CoNb<sub>2</sub>O<sub>6</sub> [P4<sub>2</sub>/mnm] by r2SCAN+U -> average volume per atom 11 Å³ per atom; vs observed: CoNb2O6 (Pbcn): volume 11.32 Å³/atom (diffraction)
orthorhombic YNiO<sub>3</sub> perovskite by PBE -> mass per unit volume 6.03 g cm⁻³, energy relative to the most stable decomposition products 4 meV/atom, cohesive energy 5.85 eV per atom
NaIrSn<sub>4</sub> [I4/mcm] by r²SCAN -> net magnetization 0.0 μB/atom
LaMnO<sub>4</sub> [I4<sub>1</sub>/amd] by r2SCAN+U -> largest atom-resolved magnetic moment 1.53 Bohr magnetons, saturation magnetisation μ_0M_s 0.00 T, FM stabilisation energy against the most favourable competing order -4 meV per magnetic atom
KSbAsCl<sub>7</sub> [Ima2] by r2SCAN+rVV10 -> E<sub>form</sub> -1.2 eV per atom
Li2MgPd3In2 [Pm] by r2SCAN+rVV10 -> mass per unit volume 7.48 g cm⁻³, energy relative to the most stable decomposition products 66 meV/atom, cohesive energy 3.49 eV per atom, DOS at the Fermi level 0.31 per eV per atom
KLiTe [P6<sub>3</sub>/mmc] by r²SCAN -> E<sub>form</sub> -1.2 eV per atom
M'-type LuTaO<sub>4</sub> by r²SCAN -> mass per unit volume 9.73 g cm⁻³, energy relative to the most stable decomposition products -63 meV/atom; vs observed: LuTaO4 (phase not stated): density 9.75 g/cm³